{"formula": "AgNiSe3(010)", "sg": "C2/m, #12", "case": "thickness t = 5.8 Å", "xc": "DFT-PBEsol", "vacuum work function [eV]": 5.30}
{"formula": "CsCl-type FeSi", "case": "Sn atom occupying a Si lattice site (SnSi), 1 of 16 replaced", "xc": "DFT-PBEsol", "density of states within about 0.4 eV of the Fermi energy [states/eV per atom]": 0.531}
{"formula": "CoHfSn", "sg": "P-62c, #190", "case": "neutral Sn-on-Co antisite (SnCo) (10-fold site), 36-atom supercell", "xc": "LDA (VWN)", "density of states within about 0.4 eV of the Fermi energy [states/eV per atom]": 0.452}
{"formula": "GaMoO4", "sg": "I41md, #109", "case": "neutral interstitial H (H_i), 36-atom supercell", "xc": "PBEsol+DMFT", "largest screened d-shell local moment in the paramagnetic phase [Bohr magnetons]": 1.632, "largest instantaneous d-shell magnetic moment [Bohr magnetons]": 2.083}
{"formula": "BiCs2F6(111)", "sg": "Fm-3m, #225", "case": "thickness t = 21.5 Å", "xc": "DFT-PBEsol", "vacuum work function [eV]": 5.64}
{"formula": "Ge2IrLa3Sn3", "sg": "P-62m, #189", "xc": "DFT-PBEsol", "average volume per atom [Å3/atom]": 24.3}
{"formula": "TiWN2", "sg": "P3m1", "case": "neutral N vacancy (next to 4 Ti), 32-atom cell, from the pure elements", "xc": "DFT-r2SCAN", "E_f [eV]": 3.47}
{"formula": "Ti4NbGa3", "sg": "I4/mmm", "case": "(100) surface, 6.5 Å film", "xc": "DFT-r2SCAN", "surface energy γ [J/m2]": 1.96}
{"formula": "Pd2YZn4", "sg": "P42/mnm, #136", "case": "neutral Pd-site vacancy (VPd), 28-atom supercell", "xc": "DFT-HSE06", "density of states within about 0.4 eV of the Fermi energy [states/eV per atom]": 0.322}
{"formula": "CaMn4Al8", "sg": "I4/mmm", "case": "neutral Al-on-Mn antisite, 26-atom cell", "xc": "DFT-r2SCAN", "remark": "not the ground state; doubtful", "density of states within about 0.4 eV of the Fermi energy [states/eV per atom]": 0.573}
{"formula": "BrF2Rb", "sg": "R-3m, #166", "xc": "DFT-PBEsol", "effective mass of electrons [m₀]": 1.08}
{"formula": "GeS(11-20)", "sg": "R3m, #160", "case": "thickness t = 5.6 Å", "xc": "DFT (LDA)", "E_vac − E_VBM [eV]": 4.93, "measured": "GeS (orthorhombic (GeS-type, Pnma)): ionisation energy = 5.7 eV (photoemission)"}
{"formula": "tetragonal MoO4Sr", "case": "Ir atom occupying a Sr lattice site (IrSr), 1 of 4 replaced", "xc": "DFT-HSE06", "energy of substitution [eV]": 9.03}
{"formula": "Pd2Se3", "sg": "Cmcm, #63", "case": "sheet, 2-layer-thick film", "xc": "HSE06+D3", "theoretical E_gap [eV]": 1.21}
{"formula": "Ti2Pt2S3Se5", "sg": "Pm", "xc": "mBEEF", "remark": "doubtful: it includes the strain energy of another functional's geometry", "formation energy per atom [eV/atom]": -0.79}
{"formula": "Ba2CuZn(10-10)", "sg": "P63/mmc, #194", "case": "thickness t = 11.5 Å", "xc": "DFT-PBEsol", "surface energy γ [J/m2]": 0.64}
{"formula": "Ag2In9Pb", "sg": "P1", "case": "middle pair", "xc": "DFT-r2SCAN", "density of states within about 0.4 eV of the Fermi energy [states/eV per atom]": 0.417}
{"formula": "Mo2S2SeTe", "sg": "P-6m2, #187", "xc": "HSE06+D3(BJ)", "theoretical maximum gap around the Fermi energy [eV]": 0.607, "theoretical HOMO-LUMO energy gap ΔEHL [eV]": 0.607}
{"formula": "GeP4SiZn2", "sg": "I-4, #82", "xc": "PBEsol+D3+SOC", "theoretical E_gap [eV]": 1.13}
{"formula": "GeN2SiV4", "sg": "P-6m2, #187", "xc": "PET-OMat-S (machine-learned potential)", "lowest zone-centre optic mode frequency (negative when imaginary) [cm-1]": 107.4}
{"formula": "Hf2N6NbSc3(010)", "sg": "C2/m, #12", "case": "thickness t = 4.7 Å", "xc": "DFT-r2SCAN", "vacuum work function [eV]": 2.94}
{"formula": "PdSeY2(11-20)", "sg": "R-3m, #166", "case": "thickness t = 3.9 Å", "xc": "DFT-r2SCAN", "mean nearest-neighbour distance [Å]": 2.682, "vertical distance between the film's topmost and bottommost nuclei [Å]": 2.475, "shortest nearest-neighbor distance [Å]": 2.634}
{"formula": "CsNaS2Zn", "sg": "C2/c, #15", "xc": "DFT-HSE06", "length of lattice vector a [Å]": 7.852, "b lattice parameter [Å]": 12.22, "unit-cell edge length c [Å]": 6.447, "ρ [g/cm³]": 3.549, "mean nearest-neighbour distance [Å]": 2.678, "conventional unit-cell parameter β [°]": 120.3}
{"formula": "Cl2HgO2Pb2", "sg": "C2/m, #12", "xc": "rev-vdW-DF2", "average volume per atom [Å3/atom]": 22.0}
{"formula": "Mg2Pd3Pt(100)", "sg": "Cmmm, #65", "case": "thickness t = 8.0 Å", "xc": "DFT-PBEsol", "theoretical E_gap [eV]": 0.00}
{"formula": "Fr2I3K", "sg": "P-3m1, #164", "xc": "DFT-r2SCAN", "average volume per atom [Å3/atom]": 56.0}
{"formula": "CHfSbZr(11-20)", "sg": "P-3m1, #164", "case": "thickness t = 5.1 Å", "xc": "DFT-PBEsol", "density of states within about 0.2 eV of the Fermi energy [states/eV per atom]": 0.586}
{"formula": "Pt3Sn4", "sg": "R-3m, #166", "xc": "DFT-PBEsol", "density of states within about 0.4 eV of the Fermi energy [states/eV per atom]": 0.328, "shear modulus (VRH average) [GPa]": 39.09, "E_VRH [GPa]": 106.3, "elastic constant C11 [GPa]": 172.1, "elastic constant C12 [GPa]": 113.1, "elastic constant C13 [GPa]": 84.44}
{"formula": "AgBrCl3Cu", "sg": "P1, #1", "xc": "optB88-vdW", "theoretical E_gap [eV]": 0.00}
{"formula": "Ag2Au", "sg": "I4/mmm, #139", "case": "Pt atom occupying an Ag lattice site (PtAg), 1 of 18 replaced", "xc": "MVS", "remark": "doubtful", "density of states within about 0.4 eV of the Fermi energy [states/eV per atom]": 0.238}
{"formula": "Mn2O7Sb2", "sg": "Fd-3m, #227", "case": "S atom occupying an O lattice site (SO) (4-fold site), 1 of 28 replaced", "xc": "rMS-RPBEl", "remark": "not the ground state", "cell spin magnetic moment [Bohr magnetons]": 39.97, "highest spin magnetic moment among all atomic sites [Bohr magnetons]": 4.614}
{"formula": "Pb3Se2Te(11-20)", "sg": "P-3m1, #164", "case": "thickness t = 8.8 Å", "xc": "HSE12s", "theoretical E_gap [eV]": 1.59}